Computed values

rhombohedral AgNO3 in No. 167 by G0W0+BSE → binding energy of the lowest Q = 0 exciton 1.944 eV, E_X (lowest bright state) 4.817 eV, n_BSE(589 nm) 1.728; vs measured: AgNO3 (Pbca): refractive index = 1.744 (293 K)
BaSc2S2Se2 in Cccm by r2SCAN → density 3.503 g cm⁻³, ⟨d_NN⟩ 2.610 Å, unit-cell parameter a 6.808 Å, b 11.27 Å, lattice constant c 11.11 Å, mean bond length between the Sc site and its 4 nearest neighbours 2.520 Å
rhombohedral Ga5P4Bi in No. 160 by SevenNet-0 (machine-learned potential) → isotropic shear modulus μ (Hill approximation) 15.62 GPa, VRH-averaged elastic modulus E 42.95 GPa, elastic tensor component C11 84.51 GPa, elastic tensor component C12 41.91 GPa, elastic tensor component C13 42.29 GPa, elastic tensor component C33 94.06 GPa
orthorhombic ordered In0.8Al0.2P0.8Sb0.2 in No. 44, +1.5% strain along [010], no Poisson relaxation by HSE06 (remark: without LO-TO splitting) → ω_max(Γ) 393 1/cm
tetragonal ordered Ti1.5Hf0.5Cu in No. 123 by r2SCAN → mean atomic volume 16 A^3/atom
orthorhombic Ti4Ru3Cu in No. 47 by PBEsol → formation enthalpy -0.6 eV/atom
TlCdRhCl6 in P312, +1% biaxial strain in the (10-10) plane, other dimensions held by PBEsol → lowest zone-centre optic mode frequency (negative when imaginary) 28.34 1/cm
tetragonal NbMoN in No. 129 by HISS (remark: without LO-TO splitting) → ω_max(Γ) 626 1/cm
Pb5Se4Te in R-3m, +2% biaxial strain in the (0001) plane, other dimensions held by HSE06 → calculated direct band gap 0.973 eV, energy relative to the unstrained structure 7.984 meV atom⁻¹, mean in-plane normal stress in the tension-positive convention 2.018 GPa
Ge5SnS5Te in P3m1, -1.2% biaxial strain in the (0001) plane by PBE0-1/3 (remark: doubtful: the k-points may have missed a band edge, or a crossing of bands) → calculated direct band gap 2.148 eV
monoclinic ordered Mg0.5Cd0.25Zn0.25Se in No. 8, (001) plane strained biaxially by +1.6% by PBEsol → calculated band-gap energy 1.5 eV
tetragonal CaAu2Si2 in No. 139 by HSE06 → mean atomic volume 19 A^3/atom; vs measured: volume = 18.70 Å³/atom (diffraction)
monoclinic CeZrPd2Sb2 in No. 12, ε_[11-20] = +3%, uniaxial by PBEsol → unit-cell parameter a 7.808 Å, b 4.692 Å, lattice constant c 6.977 Å, density 8.938 g cm⁻³, ⟨d_NN⟩ 2.793 Å, distance from palladium to the closest atom in its first coordination shell 2.674 Å
cubic Nb3W in No. 223 by PBEsol → mean atomic volume 17 A^3/atom
GeTe in I4/m by r2SCAN0 → calculated band-gap energy 1.3 eV; vs measured: GeTe (R3m): optical gap = 0.8 eV (crystalline, approximate absorption edge, probably Burstein-shifted above the true gap)
ZrAuZn2 in F-43m by PET-OMAD-S (machine-learned potential) → compression modulus 126 GPa
MgCd3S2Te2 in Cm by PBEsol → formation enthalpy -0.7 eV/atom
trigonal SrInFeF6 in No. 156 by SevenNet-0 (machine-learned potential) → isotropic shear modulus μ (Hill approximation) 10.65 GPa, VRH-averaged elastic modulus E 30.03 GPa, elastic tensor component C11 81.44 GPa, elastic tensor component C12 41.90 GPa, elastic tensor component C13 43.35 GPa, elastic tensor component C33 83.07 GPa
tetragonal LaIr2B2N in No. 139, +1.6% strain along [001], no Poisson relaxation by r2SCAN+rVV10+SOC → calculated band-gap energy 0.0 eV
Mo2BC in Amm2 by PBEsol → formation enthalpy 0.0 eV/atom
RuPtAl2 in P4/mmm by SG4 → N(E) within ~0.4 eV of E_F 0.197 states/eV per atom, mixing energy relative to RuAl and PtAl in the Pm-3m structure -146.5 meV atom⁻¹
trigonal HfTa3Nb2C6 in No. 156 by MACE-MPA-0 (machine-learned potential) → elastic tensor component C44 229.1 GPa, VRH Poisson's ratio 0.254, polycrystalline longitudinal sound velocity 7.240 km/s, shear sound speed (polycrystalline) 4.155 km/s, Θ_D (elastic) 609.8 K
monoclinic Ag3In2GaTe6 in No. 5 by r2SCAN0 → calculated band-gap energy 1.5 eV
half-Heusler TaRhSn, (001) plane strained biaxially by +3% by r2SCAN → density 11.08 g cm⁻³, ⟨d_NN⟩ 2.698 Å, distance from rhodium to the closest atom in its first coordination shell 2.698 Å, distance from Rh to its farthest first-shell neighbor 2.698 Å, ε_zz (z normal to the (001) plane) -2.716 %